{"formula": "Mg3Zn2O5", "sg": "I4/mmm", "xc": "LDA", "atomic volume [Å³/atom]": 9.2}
{"formula": "trigonal Ba3Al2MoO9", "sg": "P-3m1, No. 164", "case": "under 6 GPa pressure", "xc": "HSE06", "atomic volume [Å³/atom]": 11.8}
{"formula": "A-lanthanum oxide", "xc": "PBEsol", "atomic volume [Å³/atom]": 16.0, "observed": "La2O3 (Ia-3): volume = 18.62 Å³/atom (diffraction)"}
{"formula": "tetragonal ScAg2GaS4", "sg": "I-4, No. 82", "xc": "PBEsol", "atomic volume [Å³/atom]": 22.1}